Calculated properties

[r2SCAN] rhombohedral Co₁₆Si₁₅As (space group R3): K0 = 241 GPa
[r2SCAN] hexagonal NaBe₄TaO₇ (space group P6₃mc): net spin moment = 0.0 μB/atom
[r²SCAN+rVV10] trigonal Ga₂GeTe₂ (space group P3̄m1), (0001) slab: surface energy γ = 0.1 J/m2
[HSE06+D3] tetragonal Mg₄As₂Te (space group I4̄m2): net spin moment = 0.0 μB/atom
[r2SCAN] HgScHf2N2 (space group P63/mmc), neutral N vacancy, N-rich: defect formation energy = 4.6 eV
[r2SCAN] tetragonal Y₃Zr₂Sn₂Sb (space group I4/mmm): mean atomic volume = 27 Å^3/atom
[RPBE] Pd6Cu2AsS (space group P2): ΔE_H (RPBE) = -0.28 eV
[r²SCAN+rVV10] trigonal BiAl₃Te₆ (space group P3̄1m): shear modulus of elasticity = 16 GPa, elastic modulus = 40 GPa
[HSE06+D3] chalcopyrite CuAlS₂ (space group I4̄2d): calculated minimum direct band gap = 3.13 eV, ρ = 3.58 g cm⁻³, decomposition energy (negative if stable) = -50 meV per atom [lab value: band gap = 3.49 eV (300 K, optical), density = 3.45 g/cm³]
[r²SCAN+rVV10] orthorhombic GeSe (space group Pmmn): shear modulus of elasticity = 10 GPa, elastic modulus = 27 GPa
[r2SCAN] orthorhombic BaTh₂S₄ (space group Cmcm), (131) slab: surface energy γ = 0.7 J/m2
[r2SCAN] tetragonal LiTaTeO₆ (space group P4₂nm): net spin moment = 0.0 μB/atom